PET-MAD-S 1.6 (machine-learned potential) predicts that Hg2MgSSe2 in P3m1 has a volume of 27 Å³ per atom.

Measurements on unstrained Mg2SiO4 (Fd-3m) find a volume of 9.36 Å³/atom (diffraction). AM05 gives Mg2SiO4 in Fd-3m, cubic ((001)-plane biaxial strain: -3.6%) a volume of 9 Å³ per atom.

r2SCAN+D3(BJ) gives PtSSe in C2/m, monoclinic ((100)-plane biaxial strain: -1.2%) a volume of 21 Å³ per atom.

SCAN+rVV10 gives GaAlNP in R3m, rhombohedral a volume of 15 Å³ per atom.

r²SCAN predicts that TiTa3Nb4 in P4/mmm, tetragonal has a volume of 18 Å³ per atom.

HSEsol gives MnCo in Pmma, orthorhombic ((001)-plane biaxial strain: -0.5%) a volume of 10 Å³ per atom.

MEAM (force field) predicts that Pt3Al in Pm-3m (+1.6% biaxial strain in the (110) plane) has a volume of 15 Å³ per atom.

r2SCAN+rVV10+SOC gives CdZn4S3Te2 in R3m (at 4 GPa) a volume of 23 Å³ per atom.

GGA-PBEsol gives Rb2InBr5 in P4/mmm, tetragonal a volume of 38 Å³ per atom.

GGA-PBEsol predicts that PtAg3 in Pm-3m, cubic (ε_[001] = -1%, uniaxial) has a volume of 16 Å³ per atom.

Measurements on SrNiF6 (R-3m) find a volume of 12.02 Å³/atom (diffraction). HSE predicts that SrNiF6 in R-3m, rhombohedral has a volume of 12 Å³ per atom.

MACE-MPA-0 (machine-learned potential) predicts that Al2PSb in R3m, rhombohedral has a volume of 25 Å³ per atom.